Calculated properties

Compound, Space group, Case, Functional, Remark, Result, measured
SnKCsF₆, #149, -, PBEsol+D3(BJ), doubtful: it relaxed to a cell whose proportions differ from the given one's by over 8%, mean electron mass 0.76 m_e, -
monoclinic barium bismuthate, #12, under biaxial strain of +3% in the (001) plane, r2SCAN, -, volume 17.2 Å³/atom, unstrained BaBiO3 (C2/m): volume = 16.42 Å³/atom (diffraction)